First-principles data

trigonal Ba₂Mg₆In (P3̄m1) was studied in PBEsol, where its atomic volume equals 29 Å³ per atom. Within PBEsol+DMFT, rhombohedral Zr₄Ir₂Co (R3̄m) is found to have a max. long-lived d moment (PM state) of 0.762 μ_B, a largest instantaneous d-electron local moment of 1.583 μ_B and a quasiparticle mass renormalization of 1.613. tetragonal Fr₂AsOF₅ (I4mm) was studied in LDA (remark: without LO-TO splitting), where its highest phonon wavenumber at q = 0 (without LO–TO splitting) equals 865 cm-1. Within revTPSS, trigonal Fe₂In (P3̄m1) is found to have a density of states within about 0.2 eV of the Fermi energy of 0.408 states/eV per atom, an average Fermi velocity of 5.507 10⁵ m/s, a DOS spin polarization near EF of 4.77 % and a highest spin moment of any atom of 2.501 μ_B. Within LAK, trigonal Sr₂CdZnO₂Se₂ (P3m1) (on the lattice of Sr2CdZnO2S2) is found to have an effective mass of electrons of 0.27 m₀. Within HSE06+D3, orthorhombic InAlS₂Se (Cmc2₁) is found to have an a of 3.839 Å, a b lattice parameter of 19.88 Å, a c of 6.184 Å, a ρ of 4.010 g cm⁻³, an average nearest-neighbor distance of 2.331 Å and a shortest center-to-vertex distance in the Al coordination polyhedron of 2.214 Å. Within SevenNet-0 (machine-learned potential), monoclinic Mo₂WIr₃AlGe₂ (Pm) is found to have a wavenumber of the lowest-lying optical phonon at the Brillouin zone centre (negative if imaginary) of -36.34 cm-1. Within SevenNet-0 (machine-learned potential), Co5Pd2 (C2/m) is found to have a shear modulus (VRH average) of 36.59 GPa, a modulus of elasticity (Hill average) of 102.2 GPa, a VRH Poisson's ratio of 0.396, a speed of sound (longitudinal, polycrystalline) of 4.678 km s⁻¹, a polycrystalline shear wave velocity of 1.942 km s⁻¹ and a Debye temperature ΘD from the average sound velocity of 282.6 K. monoclinic Al₂Ti₂O₇ (C2/m) was studied in LDA, where its effective mass of electrons equals 1.61 m₀. Within TPSSh, tetragonal Ca₄PS₂Cl (I4/mmm) is found to have a calculated lowest direct band-gap energy E_dir of 2.221 eV. tetragonal Zr₂FeIr₂CoAl₂ (P4̄m2) (+0.5% uniaxial strain along [001]) was studied in PBEsol, where its calculated energy band gap equals 0.0 eV. Measurements on unstrained SiO2 (C2221) find a volume of 15.08 Å³/atom (diffraction). orthorhombic tridymite (SiO2) (C2221) (-1% uniaxial strain along [100]) was studied in PET-OMat-S (machine-learned potential), where its atomic volume equals 15 Å³ per atom.